Computed values

At the r²SCAN level, CsMnPdF₅ (space group #74) shows a total magnetic moment per atom of 0.00 μB per atom. According to MS2, Co2PdSi6 (space group P-3m1) (on the lattice of Co2NiSi6) has a calculated Eg of 0.00 eV. According to PBE, Re₂FeCu (space group #25) (-1.2% uniaxial strain along [001]) has an a of 2.686 Å, a b-axis lattice constant of 4.288 Å, a c-axis length of 4.626 Å, a mass per unit volume of 15.33 g/cm3, an average distance from each atom to its closest neighbor of 2.628 Å and a minimum distance from Cu to its nearest neighbors of 2.637 Å. According to rigid-ion Morse (force field), BaCaTi₂O₆ (space group #99) (remark: doubtful) has an atomic volume of 12.1 A^3/atom. According to PBEsol, CuBiO2 (space group P4mm) (at 8 GPa) has an a of 3.968 Å, a c-axis length of 3.237 Å, a mass per unit volume of 9.923 g/cm3, an average distance from each atom to its closest neighbor of 2.086 Å, a minimum distance from O to its nearest neighbors of 2.009 Å and a longest O bond length in the first coordination shell of 2.009 Å. According to PBE+D3, white tin (Sn) (-1% biaxial strain in the (001) plane) has a DOS near EF (about ±0.2 eV) of 0.455 states/eV per atom and a ⟨vF⟩ of 12.95 10⁵ m/s. According to PET-OMat-S (machine-learned potential), InAuPdSb (space group #216) has an enthalpy of formation of 0.01 eV/atom. According to GFN1-xTB (tight binding), SnSi₁₁ (space group #21) (+0.8% biaxial strain in the (001) plane) has a calculated Eg of 0.00 eV. At the PBEsol level, Nb₂VN₃ (space group #71) (at 1.5 GPa) shows a DOS near EF (about ±0.2 eV) of 0.594 states/eV per atom, a spin polarization ratio near the Fermi energy of 17.43 % and a maximum spin magnetic moment on a single atom of 0.869 μ_B. At the PBE level, NbPtSe₂Te₂ (space group #6) (remark: doubtful: it includes the strain energy of another functional's geometry) shows an enthalpy of formation of -0.37 eV/atom. According to PBEsol, Zr₄AlSn (space group #187) has an atomic volume of 20.7 A^3/atom. At the BLYP level, rock-salt ScN (space group Fm-3m) shows an atomic volume of 11.9 A^3/atom. Experiment gives it a volume of 10.94 Å³/atom (diffraction).